{"compound": "TiTa7", "space_group": "I4/mmm", "method": "r2SCAN", "cell volume per atom [A^3/atom]": 18.0}
{"compound": "Heusler VFe2Si", "method": "r2SCAN", "cell volume per atom [A^3/atom]": 11.2, "observed": "volume 11.15 Å³/atom (diffraction)"}
{"compound": "InOBr (indium oxybromide)", "space_group": "Pmmn", "method": "optB86b-vdW", "cell volume per atom [A^3/atom]": 21.6}
{"compound": "MgIn2S4 (magnesium indium sulfide)", "space_group": "Fd-3m", "method": "r2SCAN+rVV10", "cell volume per atom [A^3/atom]": 22.3, "observed": "volume 21.80 Å³/atom (diffraction)"}
{"compound": "fcc gallium", "method": "r2SCAN", "cell volume per atom [A^3/atom]": 17.8, "observed": "Ga (Cmcm): volume 18.68 Å³/atom (257 K, diffraction)"}
{"compound": "TeO2 (tellurium dioxide)", "space_group": "P212121", "method": "r2SCAN+D4", "cell volume per atom [A^3/atom]": 15.4, "observed": "volume 15.23 Å³/atom (diffraction)"}
{"compound": "TcLaB", "space_group": "P4/nmm", "method": "PBEsol", "cell volume per atom [A^3/atom]": 16.9}
{"compound": "inverse spinel magnesium orthotitanate", "space_group": "Imma", "method": "r2SCAN", "cell volume per atom [A^3/atom]": 10.7}
{"compound": "Yb2La2Sb3", "space_group": "I-4", "method": "r2SCAN", "cell volume per atom [A^3/atom]": 31.1}
{"compound": "NaBO2 (sodium metaborate)", "space_group": "R-3c", "method": "PBEsol", "cell volume per atom [A^3/atom]": 10.9, "observed": "volume 11.08 Å³/atom (diffraction)"}
{"compound": "half-Heusler RuZrTe", "method": "r2SCAN", "cell volume per atom [A^3/atom]": 20.8}
{"compound": "Zn2Pt", "space_group": "P4/mmm", "method": "r2SCAN", "cell volume per atom [A^3/atom]": 17.3}